Computed values

Within r2SCAN+U, LiAlCr4O8 (F-43m) is found to have a volume of 9.8 Å³ per atom.
Cu₂Si₂As₃P (Pmn2₁) was studied in r²SCAN, where its volume equals 19.5 Å³ per atom.
HgMg₄S₅ (R3m) was studied in HSE, where its volume equals 23.3 Å³ per atom.
Within r²SCAN, GaCdSbS (Pmn2₁) is found to have a volume of 27.1 Å³ per atom.
Within r2SCAN+rVV10, Sn₃Ge₄Si (P-43m) is found to have a volume of 26.4 Å³ per atom.
Cs₄Ba₃BiC₄O₁₂SeF₃ (Pm) was studied in rev-vdW-DF2, where its volume equals 20.1 Å³ per atom.
Zr₃Hf₂C₃ (P6₃/mmc) was studied in r²SCAN, where its volume equals 15.7 Å³ per atom.
Tl₄Os₇ThPr₂₂ (P6₃mc) was studied in r²SCAN, where its volume equals 29.5 Å³ per atom.
Within r²SCAN, Ge9O3N10 (P21/m) is found to have a volume of 13.9 Å³ per atom.
Within r²SCAN, Sc₃Zn₆TlK₂O₁₂ (C2/m) is found to have a volume of 12.9 Å³ per atom.
yttrium chloride (R-3c) was studied in r²SCAN, where its volume equals 28.4 Å³ per atom. Measurements on YCl3 (C2/m) find a volume of 31.05 Å³/atom (diffraction).
NbSnBaRbO₆ (F-43m) was studied in r²SCAN, where its volume equals 13.7 Å³ per atom.